tricesium arsenide (Cs<sub>3</sub>As) [Fm-3m], at 2 GPa
functional: PBE+D3(BJ)
shear modulus (VRH average): 7.59 GPa
aggregate Young's modulus Y (VRH): 20.45 GPa
second-order elastic constant C<sub>11</sub>: 24.45 GPa
second-order elastic constant C<sub>12</sub>: 21.38 GPa
second-order elastic constant C<sub>44</sub>: 18.57 GPa

wurtzite aluminium nitride [P6<sub>3</sub>mc], on the lattice of GaN
functional: revPBE+D3(BJ)
shear modulus (VRH average): 117.1 GPa
aggregate Young's modulus Y (VRH): 264.5 GPa
second-order elastic constant C<sub>11</sub>: 294.1 GPa
second-order elastic constant C<sub>12</sub>: 52.27 GPa
second-order elastic constant C<sub>13</sub>: 23.38 GPa
measured: unstrained AlN (P63mc): shear modulus = 130.8 GPa, C12 = 148.5 GPa (single crystal, 300 K), C13 = 98.9 GPa (single crystal, 300 K); unstrained AlN (hexagonal, P63mc): Young's modulus = 330 GPa; unstrained AlN (wurtzite, P63mc): C11 = 390 GPa

CaMgNH [I4<sub>1</sub>md]
functional: PET-OMAD-S+D3(BJ) (machine-learned potential)
shear modulus (VRH average): 56.53 GPa
aggregate Young's modulus Y (VRH): 133.7 GPa
second-order elastic constant C<sub>11</sub>: 195.3 GPa
second-order elastic constant C<sub>12</sub>: 43.58 GPa
second-order elastic constant C<sub>13</sub>: 30.17 GPa
second-order elastic constant C<sub>33</sub>: 85.39 GPa

SiGe [P6<sub>3</sub>/mmc]
functional: PET-MAD-S 1.6 (machine-learned potential)
shear modulus (VRH average): 32.68 GPa
aggregate Young's modulus Y (VRH): 86.79 GPa
structural energy difference relative to the P3m1 form: 478.4 meV atom⁻¹